DFT results

HfPtO4 in C2/m, No. 12
functional: HSE06+D3
V/N: 12.2 A^3/atom

RbBrCl2 in R-3m, No. 166, (0001) biaxial strain, ε = -2%
functional: PET-OMAD-S (machine-learned potential)
V/N: 28.9 A^3/atom

RbAg3S2 in C2/m
functional: PBEsol
V/N: 22.1 A^3/atom
measured: volume 23.08 Å³/atom (diffraction)

kesterite-type Cu2ZnSnS4
functional: MACE-MPA-0+D3(BJ) (machine-learned potential)
V/N: 19.5 A^3/atom
measured: volume 20.02 Å³/atom (293 K, diffraction)